DFT results

LAK run on tetragonal ScTiCu4SiAl (space group P4/mmm, no. 123) finished: V/N = 14 Å^3/atom
MACE-MPA-0 (machine-learned potential) run on Co2NiGe2 (space group R3m), at 8 GPa finished: V/N = 11 Å^3/atom
r2SCAN run on tetragonal ordered Sr1.5Ca0.5Cu (space group P4/mmm, no. 123) finished: V/N = 33 Å^3/atom
MACE-MPA-0 (machine-learned potential) run on L10 CoPt (space group P4/mmm) finished: V/N = 14 Å^3/atom [experimental value: volume = 13.34 Å³/atom (diffraction)]
vdW-DF3-opt1 run on LaInO3 (space group P63/mmc), -1% uniaxial strain along [11-20] finished: V/N = 16 Å^3/atom [experimental value: unstrained LaInO3 (Pnma): volume = 13.97 Å³/atom (295 K, diffraction)]
PET-OMat-S (machine-learned potential) run on orthorhombic ZnZr2N (space group Cmcm, no. 63) finished: V/N = 16 Å^3/atom
r2SCAN+SOC run on hexagonal InY2 (space group P63/mmc, no. 194), +1.2% strain applied along the [1-100] axis finished: V/N = 28 Å^3/atom [experimental value: unstrained InY2 (P63/mmc): volume = 28.26 Å³/atom (diffraction)]
optB86b-vdW run on trigonal arsenic triselenide (space group P-3m1, no. 164) finished: V/N = 24 Å^3/atom [experimental value: As2Se3 (P21/c): volume = 25.93 Å³/atom (diffraction)]